First-principles data

Pb2ZrRuO6 (P4/mmm) by DFT (PBE) (remark: doubtful) => maximum local spin moment 1.104 Bohr magnetons
Bi2Te2Se (R-3m) by PBE+D3(BJ) => lowest q = 0 optical phonon frequency ν_opt (minus sign if imaginary) 41.41 1/cm
In4GaBSb6 (Cm) by PET-OMAD-S (machine-learned potential) => isotropic shear modulus μ (Hill approximation) 21.03 GPa, Young's modulus (Voigt–Reuss–Hill average) 55.05 GPa, VRH Poisson's ratio 0.309, hardness (Vickers, empirical estimate) 3.176 GPa, polycrystalline P-wave velocity 3.618 km s⁻¹, transverse sound velocity vt of the polycrystalline aggregate 1.904 km s⁻¹
hexagonal-diamond Ge (P63/mmc) by DFT (PBE) => lowest q = 0 optical phonon frequency ν_opt (minus sign if imaginary) 53.79 1/cm
FeCoCuPb (F-43m) by WC => Fermi-surface average of vF 4.152 10⁵ m/s, maximum local spin moment 2.865 Bohr magnetons
Pb2GeSi (C2/m), on the lattice of Sn2GeSi by r2SCAN meta-GGA => mean nearest-neighbour (NN) spacing 2.506 Å, Pb-site bond length averaged over the 4 nearest neighbours 2.736 Å
MoSb2 (Pnnm) by DFT (PBEsol) => volume 23 Å³/atom
cobalt aluminide (R-3m) by DFT (PBE) => Fermi-surface average of vF 2.622 10⁵ m/s, electron spin polarization in an energy window around EF -43.52 %, maximum local spin moment 1.409 Bohr magnetons
TaNb (P4/nmm), ordering with P4/nmm symmetry, 75% of pairs unlike by PET-OMat-S (machine-learned potential) => volume 18 Å³/atom
TiNb (Pm-3m) by WC => Fermi-level density of states 1.947 states/eV per atom, energy relative to the Pmmn phase -28.65 meV/atom
SiSn (Pm-3m) by PW91 => volume 22 Å³/atom
alpha-lithium oxide, at a pressure of 6 GPa by GLLB-SC => electron effective mass 0.57 mₑ
rutile palladium(II) fluoride by DFT (PBE) => density ρ 5.661 g/cm^3, mean nearest-neighbour (NN) spacing 2.120 Å, lattice parameter along the a axis 4.925 Å, cell length c 3.493 Å, Pd-site bond length averaged over the 6 nearest neighbours 2.183 Å; vs observed: density = 5.8 g/cm³ (tetragonal), a = 4.931, c = 3.367 Å (rutile)
fluorite-type tin dioxide by DFT (PBEsol) => volume 11 Å³/atom; vs observed: SnO2 (P42/mnm): volume = 11.92 Å³/atom (diffraction)
Hf3VWC5 (R3m) by PET-OMat-S (machine-learned potential) => bulk modulus K 265 GPa
Co2AgAl (Fm-3m) by PW91 => calculated bandgap energy 0.0 eV
BiSbI6, sheet by revPBE => ionization potential 6.4 eV
C11b TaNi2 by DFT (PBEsol) => lattice parameter along the a axis 3.135 Å, cell length c 7.795 Å, density ρ 12.93 g/cm^3, mean nearest-neighbour (NN) spacing 2.569 Å, shortest Ta–neighbor distance in the first coordination shell 2.569 Å, distance from tantalum to the furthest atom in its first coordination sphere 2.598 Å; vs observed: a = 3.16, c = 7.95 Å (Cr2Al type, X-ray powder diffraction)
Bi3Te2Se (P-3m1), on the lattice of Bi3Te2S by PBE+D3(BJ) => mean nearest-neighbour (NN) spacing 3.019 Å, Se-site bond length averaged over the 3 nearest neighbours 2.881 Å
γ-pentatantalum trisilicide, (0001)-plane biaxial strain: +2%, cell clamped out of plane by PW91 => DOS near EF (about ±0.4 eV) 0.674 states/eV per atom
HfZr2GeO8 (Pm) by HSE06 hybrid DFT => calculated minimum direct band gap 5.738 eV
InAlPAs (Pmm2), at the lattice parameters of InGaPAs by DFT (PBEsol) => isotropic shear modulus μ (Hill approximation) 34.89 GPa, Young's modulus (Voigt–Reuss–Hill average) 89.88 GPa, VRH Poisson's ratio 0.288, polycrystalline P-wave velocity 5.225 km s⁻¹, transverse sound velocity vt of the polycrystalline aggregate 2.851 km s⁻¹
Ge2Sc2S5 (P-3m1) by rev-vdW-DF2 => harmonic mean of the directional hole effective masses 0.552 mₑ
Ga4SeS3, sheet, +1.6% uniaxial strain in its plane, at right angles to a shortest lattice vector by DFT (PBEsol) => calculated minimum direct band gap 2.325 eV
Co2WMoO8 (P2) by DFT (PBE) => shortest Mo–neighbor distance in the first coordination shell 1.802 Å, distance from molybdenum to the furthest atom in its first coordination sphere 2.162 Å
ZrSnS2Se2 (P3m1) by GW (G0W0 from PBE) => calculated bandgap energy 1.2 eV
Au3TaS2Te2 (Cmm2) by DFT (PBEsol) => electron effective mass 0.24 mₑ
Ba2TiNbO6 (P4/mmm) by DFT (PBEsol) => DOS near EF (about ±0.2 eV) 0.197 states/eV per atom
Re2N3F3 (C2), uniaxial strain ∥ [001]: +1.5%, transverse dimensions constant by DFT (PBEsol) (remark: doubtful) => DOS near EF (about ±0.2 eV) 0.120 states/eV per atom
CsCl-type LuAu, biaxially strained by +3% in the (001) plane by LAK => volume 23 Å³/atom; vs observed: unstrained LuAu (Pm-3m): volume = 21.35 Å³/atom (diffraction)
Fe2SeTe (P-3m1) by DFT (PBE) (remark: doubtful) => formation energy 0.0 eV per atom
Ca2FeCoO6 (Fm-3m), at the lattice parameters of Sr2FeCoO6 by DFT (PBEsol) => net magnetization 0.6 μ_B/atom